rhombohedral AuIRb2 (R-3m, #166) by PBEsol → lowest optical-branch frequency at the BZ center (negative for an imaginary mode) 41.76 1/cm, orientationally averaged electronic relative permittivity ε_r,∞ 3.316, long-wavelength refractive index n_∞ averaged over polarisation directions 1.821, Δn (n_e − n_o) 0.000
orthorhombic CNNbZr (Pmma, #51) by PBEsol → lowest optical-branch frequency at the BZ center (negative for an imaginary mode) 173.2 1/cm, electron-phonon coupling constant λ 0.297, electron MFP at 300 K 11.01 nm
tetragonal aluminum antimonide (AlSb) (P4_2/mnm, #136) by PBEsol → lowest optical-branch frequency at the BZ center (negative for an imaginary mode) 14.21 1/cm, κ_l,avg (300 K) 12.33 W/mK, basal-plane (⊥ c) lattice thermal conductivity at T = 300 K 10.82 W/mK, c-axis lattice thermal conductivity at 300 K 15.34 W/mK, mean phonon thermal conductivity κ_ph at 300 K, excluding phonon-isotope scattering 12.48 W/mK; vs experimental value: AlSb (F-43m): thermal conductivity = 57 W/(m K) (300 K, handbook value), thermal conductivity = 0.56 W/(cm K), or 56 W/(m K), thermal conductivity = 60 W/(m K) (298 K, undoped)
trigonal ordered Hg0.5Zn0.5S0.5Se0.5 (P3m1, #156), +1% biaxial strain in the (0001) plane by PBEsol → lowest optical-branch frequency at the BZ center (negative for an imaginary mode) 32.75 1/cm, κ_l,avg (300 K) 1.246 W/mK, basal-plane (⊥ c) lattice thermal conductivity at T = 300 K 1.409 W/mK, c-axis lattice thermal conductivity at 300 K 0.919 W/mK, mean phonon thermal conductivity κ_ph at 300 K, excluding phonon-isotope scattering 1.256 W/mK
rhombohedral ordered Rb0.5K0.5Ba0.5Sr0.5Cl3 (R3, #146) by r²SCAN → lowest optical-branch frequency at the BZ center (negative for an imaginary mode) 56.14 1/cm, orientationally averaged electronic relative permittivity ε_r,∞ 2.348, long-wavelength refractive index n_∞ averaged over polarisation directions 1.532, Δn (n_e − n_o) -0.009
tetragonal CoGa5La (P4/mmm, #123) by HSE06 → lowest optical-branch frequency at the BZ center (negative for an imaginary mode) 62.88 1/cm
orthorhombic C4Hf3V (Pmmm, #47) by PET-OMat-S (machine-learned potential) → lowest optical-branch frequency at the BZ center (negative for an imaginary mode) 79.72 1/cm
monoclinic ordered Cd0.5Hg0.5Se0.5Te0.5 (Pm, #6), -1.6% uniaxial strain along [001] by PBEsol → lowest optical-branch frequency at the BZ center (negative for an imaginary mode) 19.54 1/cm
tetragonal Cu2LuO2ScSe2 (P4mm, #99) by PBEsol+U+D3(BJ)-ATM → lowest optical-branch frequency at the BZ center (negative for an imaginary mode) 58.27 1/cm, orientationally averaged electronic relative permittivity ε_r,∞ 8.417, long-wavelength refractive index n_∞ averaged over polarisation directions 2.901
PbCdSn2Se4 (C2/m) by PBEsol → lowest optical-branch frequency at the BZ center (negative for an imaginary mode) 51.26 1/cm
tetragonal ordered In0.4Al0.6P0.2As0.8 (I-4m2, #119) by PET-MAD-S 1.6 (machine-learned potential) → lowest optical-branch frequency at the BZ center (negative for an imaginary mode) 50.14 1/cm
hexagonal xenon (Xe) (P6_3/mmc, #194), at 4.5 GPa by rVV10 → lowest optical-branch frequency at the BZ center (negative for an imaginary mode) 45.46 1/cm
monoclinic ordered As2Se1.5Te1.5 (Cm, #8), -3% biaxial strain in the (100) plane, other dimensions held by PET-OMAD-S+D3(BJ) (machine-learned potential) → lowest optical-branch frequency at the BZ center (negative for an imaginary mode) 48.46 1/cm
orthorhombic B4Ta2V (Immm, #71) by PBEsol → lowest optical-branch frequency at the BZ center (negative for an imaginary mode) 156.8 1/cm
orthorhombic FrHPt (Cmcm, #63) by r²SCAN → lowest optical-branch frequency at the BZ center (negative for an imaginary mode) 22.11 1/cm
orthorhombic C4Si3W (Amm2, #38) by PET-OMAD-S (machine-learned potential) → lowest optical-branch frequency at the BZ center (negative for an imaginary mode) 126.4 1/cm
orthorhombic AsPdSb (Pmn2_1, #31) by r²SCAN → lowest optical-branch frequency at the BZ center (negative for an imaginary mode) 84.35 1/cm
tetragonal Cs2H4Mg (I4/mmm, #139), +1.6% uniaxial strain along [100] by AM05 → lowest optical-branch frequency at the BZ center (negative for an imaginary mode) 59.60 1/cm
orthorhombic GeTi (Pnma, #62) by r²SCAN → lowest optical-branch frequency at the BZ center (negative for an imaginary mode) 106.6 1/cm
zinc blende boron phosphide, +1% uniaxial strain along [110] by BLYP → lowest optical-branch frequency at the BZ center (negative for an imaginary mode) 760.5 1/cm, orientationally averaged electronic relative permittivity ε_r,∞ 8.824, long-wavelength refractive index n_∞ averaged over polarisation directions 2.971; vs experimental value: unstrained BP (F-43m): refractive index = 3 (at 632.8 nm, 298 K, Brewster angle); unstrained BP (zinc-blende, F-43m): electronic permittivity = 8.2
B2 CoGa (Pm-3m), +1% biaxial strain in the (111) plane by MACE-MPA-0 (machine-learned potential) → lowest optical-branch frequency at the BZ center (negative for an imaginary mode) 192.5 1/cm
hexagonal molybdenum monoarsenide (MoAs) (P-6m2, #187) by vdW-DF-cx → lowest optical-branch frequency at the BZ center (negative for an imaginary mode) 282.7 1/cm
rhombohedral Pd3Se2 (R32, #155), at 2.5 GPa by HSE06 → lowest optical-branch frequency at the BZ center (negative for an imaginary mode) 118.8 1/cm
orthorhombic Cd4S3Se2Sn (Imm2, #44), on the lattice of Pb4SnS3Se2 by PBEsol → lowest optical-branch frequency at the BZ center (negative for an imaginary mode) -123.9 1/cm
orthorhombic FH2K3 (Immm, #71) by SevenNet-l3i5 (machine-learned potential) → lowest optical-branch frequency at the BZ center (negative for an imaginary mode) 96.09 1/cm
tetragonal BiCs2F5O (I4mm, #107), on the lattice of Cs2SbOF5 by r²SCAN → lowest optical-branch frequency at the BZ center (negative for an imaginary mode) 43.90 1/cm, orientationally averaged electronic relative permittivity ε_r,∞ 2.269, long-wavelength refractive index n_∞ averaged over polarisation directions 1.506, Δn (n_e − n_o) 0.036
tetragonal ordered Ba0.5Sr1.5Zn (P4mm, #99), +2% uniaxial strain along [001] by PBEsol → lowest optical-branch frequency at the BZ center (negative for an imaginary mode) 30.39 1/cm
C49 zirconium disilicide by PET-OMat-S (machine-learned potential) → lowest optical-branch frequency at the BZ center (negative for an imaginary mode) 149.0 1/cm
rhombohedral COSe (R3m, #160), on the lattice of COS by PET-OMat-S+D3(BJ) (machine-learned potential) → lowest optical-branch frequency at the BZ center (negative for an imaginary mode) 113.9 1/cm
double perovskite GeLa2MgO6, +3% uniaxial strain along [11-20] by r2SCAN+D3(BJ) → lowest optical-branch frequency at the BZ center (negative for an imaginary mode) 39.12 1/cm, orientationally averaged electronic relative permittivity ε_r,∞ 4.394, long-wavelength refractive index n_∞ averaged over polarisation directions 2.096
orthorhombic yttrium oxyiodide (YOI) (Pmmn, #59) by HSE06+D3 → lowest optical-branch frequency at the BZ center (negative for an imaginary mode) 16.56 1/cm
trigonal C2KPdRb (P3m1, #156) by MACE-MPA-0 (machine-learned potential) → lowest optical-branch frequency at the BZ center (negative for an imaginary mode) 54.40 1/cm